Calculated properties

HSE run on triclinic Bi2 O11 Ra6 (No. 1) finished: calculated band gap = 2.46 eV
r²SCAN run on triclinic Nb1 Te4 W1 (No. 2) finished: net moment = 0.00 μB per atom
r²SCAN run on hexagonal O3 Y2 (No. 194) finished: energy of formation = -3.75 eV per atom [measured: O3 Y2 (cubic, Ia-3): formation enthalpy = -455.4 kcal/mol (298 K)]
r²SCAN run on MgPtSn2 (Cmce) finished: volume = 22.1 Å³ per atom
HSE run on monoclinic O4 Rh1 V1 (No. 13) finished: calculated least direct gap = 1.00 eV
r²SCAN run on triclinic C1 Sr6 (No. 2) finished: volume = 48.3 Å³ per atom
r2SCAN+rVV10 run on triclinic Al2 S6 Ta1 Zn1 (No. 2) finished: energy of formation = -1.05 eV per atom
r²SCAN run on hexagonal C2 Cr1 Ti1 (No. 194) finished: energy of formation = -0.43 eV per atom
r2SCAN+rVV10 run on tetragonal O7 Pd1 Se2(110) surface (No. 87) (remark: may be polar) finished: surface energy = 0.52 J/m²
r²SCAN run on MoReOs8 (Amm2), (151) surface finished: surface energy = 3.64 J/m²
r²SCAN run on Nb6BiSb (Pm-3), (210) surface finished: surface energy = 2.04 J/m²
r²SCAN run on MnFe5B3 (I4/mcm) finished: net moment = 1.34 μB per atom
HSE06+D3 run on monoclinic F7 La1 Nb1 (No. 4) finished: energy of formation = -3.64 eV per atom
r²SCAN run on monoclinic Cu2 F2 O4 Ti1 (No. 15), nonmagnetic calculation finished: density = 3.84 g/cm³, cohesive energy = 4.60 eV/atom
r²SCAN run on rhombohedral Ni2 Pd3 (No. 166) finished: energy above competing phases = 23 meV/atom, states at Fermi level = 0.46 per eV per atom
r2SCANh run on monoclinic Ag2 Al5 Li3 S10 (No. 7) finished: energy of formation = -1.28 eV per atom
r²SCAN run on monoclinic Ir1 La1 O5 Y1 (No. 12) finished: net moment = 0.12 μB per atom
r²SCAN run on orthorhombic Al2 Mg1 O4 (No. 20) finished: density = 2.74 g/cm³, cohesive energy = 6.02 eV/atom [measured: Al2 Mg1 O4 (Fd-3m): cohesive energy = 6.101 eV per atom; Al2 Mg1 O4 (spinel, Fd-3m): density = 3.583 g/cm³ (299 K, X-ray diffraction)]
r2SCAN+U run on TiO2-II (No. 60) finished: calculated band gap = 3.15 eV [measured: TiO2 (Pbcn): band gap = 3.18 eV (powder, nanostructure, valence-loss EELS and UV-VIS diffuse reflectance)]
r2SCAN+rVV10 run on BiSbCl8 (P21/c), (011) surface finished: surface energy = 0.09 J/m²
r2SCAN+rVV10 run on rhombohedral Hf2 N1 P1 Se1 (No. 166) finished: volume = 18.2 Å³ per atom
r2SCAN+rVV10 run on trigonal B1 Te1 (No. 147) finished: energy of formation = 0.10 eV per atom
HSE run on monoclinic O24 Re5 V5 (No. 5) finished: volume = 16.4 Å³ per atom
r²SCAN run on CuIrO3 (P2/m) finished: volume = 10.8 Å³ per atom